We ran r2SCAN+D3(BJ) on S3 Te1 W2 [#31] and found that its direction-averaged hole mass m_h (harmonic mean) is 0.824 m_0.
We ran GFN1-xTB (tight binding) on an atomically thin sheet of S3 Se1 W2 (in-plane ε_xx = ε_yy = +1%) (remark: doubtful) and found that its direction-averaged hole mass m_h (harmonic mean) is 1.174 m_0.
We ran PBEsol on K1 O3 Ta1 [#221] (-3.6% biaxial (001) strain at constant perpendicular cell length) (remark: doubtful) and found that its direction-averaged hole mass m_h (harmonic mean) is 1.375 m_0.
When KYZr2O6 [P4/mmm] (on the lattice of KLaZr2O6) is calculated with SCAN (remark: doubtful), the direction-averaged hole mass m_h (harmonic mean) is 1.362 m_0.
We ran PBEsol on K2CuAs [Cmcm] (at 1.5 GPa) and found that its direction-averaged hole mass m_h (harmonic mean) is 2.068 m_0.
We ran r²SCAN on AlNbC2 [P63mc] (remark: doubtful) and found that its direction-averaged hole mass m_h (harmonic mean) is 0.803 m_0.
When Mg1 Se2 Te2 Zn3 [#6] is calculated with LDA (remark: doubtful), the direction-averaged hole mass m_h (harmonic mean) is 0.497 m_0.
When TaVO5 [P2/m] (at 10 GPa) is calculated with PBEsol, the direction-averaged hole mass m_h (harmonic mean) is 2.030 m_0.
When O9 Te2 V2 [#43] ((001)-plane biaxial strain: -1.5%) is calculated with PBEsol (remark: doubtful), the direction-averaged hole mass m_h (harmonic mean) is 2.698 m_0.
We ran PBEsol on Pd3Nb2Se8 [Pbam] (-3.6% uniaxial strain along [100], other dimensions held) (remark: doubtful) and found that its direction-averaged hole mass m_h (harmonic mean) is 0.659 m_0.
We ran PBE on Al1 Cl6 Cs2 Cu1 [#225] (remark: doubtful) and found that its direction-averaged hole mass m_h (harmonic mean) is 2.054 m_0.
When HgSnS3 [R-3] is calculated with PBE+D3, the direction-averaged hole mass m_h (harmonic mean) is 0.419 m_0.
We ran PBE on HfTi2SiO8 [Pmmm] (at 2.5 GPa) and found that its direction-averaged hole mass m_h (harmonic mean) is 2.295 m_0.
When Ca1 F2 [#225] (+1% biaxial (001) strain at constant perpendicular cell length) is calculated with PW91, the direction-averaged hole mass m_h (harmonic mean) is 2.050 m_0.
When Mo1 O6 W1 [#85] is calculated with PBE (remark: doubtful), the direction-averaged hole mass m_h (harmonic mean) is 3.154 m_0.
We ran RPBE on O4 Sn1 Zn2 [#55] (remark: doubtful) and found that its direction-averaged hole mass m_h (harmonic mean) is 4.445 m_0.
We ran LDA on SnSiS4 [C2] (remark: doubtful) and found that its direction-averaged hole mass m_h (harmonic mean) is 1.195 m_0.
We ran PBE+D3(BJ) on 3R-WS2 ((0001)-plane biaxial strain: -2.25%) and found that its direction-averaged hole mass m_h (harmonic mean) is 0.732 m_0, its elastic strain energy is 17.69 meV/atom and its mean in-plane stress (negative in compression) is -7.390 GPa. Measurements on WS2 (single layer, P63/mmc) find a hole mass of 0.4 m_e (monolayer, film, 110 K, ARPES).
We ran GFN1-xTB (tight binding) on Mo3 S8 W1 [#44] (under uniaxial strain of +1.5% in the [100] direction, other dimensions fixed) (remark: doubtful) and found that its direction-averaged hole mass m_h (harmonic mean) is 1.239 m_0.
When Ba2SnTiO6 [P4/mmm] (+1% biaxial strain in the (110) plane) is calculated with PBE (remark: doubtful), the direction-averaged hole mass m_h (harmonic mean) is 1.317 m_0.
We ran GLLB-SC on Al3 As1 Ga1 Sb3 [#8] and found that its direction-averaged hole mass m_h (harmonic mean) is 0.182 m_0.
We ran mBJ on PbZnS2 [P3m1] and found that its direction-averaged hole mass m_h (harmonic mean) is 0.746 m_0.
We ran r²SCAN on O6 Sr2 Ti1 Zr1 [#25] (remark: doubtful) and found that its direction-averaged hole mass m_h (harmonic mean) is 1.374 m_0.
When Ge4Se3Te [Pm] (-1% biaxial strain in the (001) plane) is calculated with rev-vdW-DF2 (remark: doubtful: the gap is so narrow that the bands may be inverted), the direction-averaged hole mass m_h (harmonic mean) is 0.275 m_0.